{"formula": "ordered InSe₀.₅S₀.₅", "case": "free-standing 2D crystal, bilayer, 0° twist, Se at the hollow site", "xc": "PBE+D3(BJ)", "binding energy of the two layers [J/m²]": 0.292}
{"formula": "Au₃Ag₃Li₂", "sg": "P6̄m2", "case": "1/1 superlattice", "xc": "PBEsol", "density of states within about 0.4 eV of the Fermi level [states/eV per atom]": 0.264}
{"formula": "PdNiGe₂", "sg": "P2₁/m", "case": "1/1 superlattice", "xc": "PBE", "density [g/cm³]": 8.479, "mean distance to the nearest neighbour [Å]": 2.422, "lattice constant a [Å]": 5.653, "lattice constant b [Å]": 3.521, "lattice constant c [Å]": 6.108, "β of the conventional cell [°]": 90.33}
{"formula": "PtClBr", "case": "free-standing 2D crystal, 2L, parallel orientation, Br eclipsing Br", "xc": "LDA", "remark": "doubtful", "work function [eV]": 5.56}
{"formula": "Ta₂TiHfN₄", "sg": "Pmm2", "case": "1/1 superlattice", "xc": "r2SCAN", "density of states within about 0.4 eV of the Fermi level [states/eV per atom]": 0.402}
{"formula": "ordered GaAs₀.₅P₀.₅", "sg": "P4̄m2", "case": "3/3 superlattice", "xc": "PET-OMat-S+D3(BJ) (machine-learned potential)", "bulk modulus [GPa]": 73}
{"formula": "CuI", "case": "free-standing 2D crystal, bilayer, one layer rotated by 180°, I directly above I", "xc": "r²SCAN+D3(BJ)", "binding energy of the two layers [J/m²]": 0.182}
{"formula": "CaBrCl", "sg": "P2/m", "case": "1 + 1 superlattice", "xc": "LDA", "volume [Å³ per atom]": 28.3}
{"formula": "Sb2Se3", "case": "sheet", "xc": "revPBE+D3(BJ)", "calculated band gap [eV]": 0.64}
{"formula": "NiCoRhRu", "sg": "Pm", "case": "1/1 superlattice", "xc": "PET-OMat-S (machine-learned potential)", "volume [Å³ per atom]": 12.6}
{"formula": "TaS₂", "case": "free-standing 2D crystal, bilayer, 180° twist, S above a hollow site", "xc": "r2SCAN", "density of states within about 0.2 eV of the Fermi level [states/eV per atom]": 0.723}
{"formula": "PtSe₂", "case": "free-standing 2D crystal, bilayer, parallel stacking, Se over Pt", "xc": "LDA (VWN)", "calculated band gap [eV]": 0.59}
{"formula": "SnIn₅AgCu", "sg": "P4mm", "case": "1/1 superlattice", "xc": "PET-MAD-S 1.6 (machine-learned potential)", "volume [Å³ per atom]": 22.4}
{"formula": "AlGa₃N₂SbP", "sg": "Cm", "case": "1/1 superlattice", "xc": "LDA", "remark": "doubtful: it includes the strain energy of another functional's geometry", "energy of formation [eV per atom]": -0.26}
{"formula": "ordered AlSb₀.₅As₀.₅", "sg": "P4̄m2", "case": "1/1 superlattice", "xc": "PBE", "bulk modulus [GPa]": 57}
{"formula": "PbSnSi₄Ge₆", "sg": "Pmm2", "case": "2/2 superlattice", "xc": "PBEsol", "energy of formation [eV per atom]": 0.10}
{"formula": "SnK₂GeSb₂", "sg": "P3m1", "case": "2/2 superlattice", "xc": "PET-OMAD-S (machine-learned potential)", "bulk modulus [GPa]": 23}
{"formula": "Cd4AsPCl2", "sg": "Pm", "case": "1 + 1 superlattice", "xc": "PBEsol", "density [g/cm³]": 4.653, "mean distance to the nearest neighbour [Å]": 2.548, "lattice constant a [Å]": 6.796, "lattice constant b [Å]": 4.321, "lattice constant c [Å]": 7.614, "β of the conventional cell [°]": 90.08}
{"formula": "CuSrBaO₂Br", "sg": "R3m", "case": "1/1 superlattice", "xc": "LDA", "volume [Å³ per atom]": 22.7}
{"formula": "PdNiBaAs₂", "sg": "P2/m", "case": "2/2 superlattice", "xc": "PET-OMat-S (machine-learned potential)", "energy of formation [eV per atom]": -0.68}
{"formula": "InGaSbBi", "sg": "P3m1", "case": "3 + 3 superlattice", "xc": "PET-MAD-S 1.6 (machine-learned potential)", "energy of formation [eV per atom]": -0.12}
{"formula": "Cu2ZnSnS4", "sg": "I-4", "measured": "volume 20.02 Å³/atom (293 K, diffraction)", "xc": "PW91", "volume [Å³ per atom]": 20.5}
{"formula": "SnCsIClBr", "sg": "Pmmm", "case": "1/1 superlattice", "xc": "PET-OMat-S (machine-learned potential)", "bulk modulus [GPa]": 19}
{"formula": "Sn₂Ge₂SSe₃", "sg": "Pm", "case": "4/4 superlattice", "xc": "HSE06@PBE", "calculated band gap [eV]": 0.90}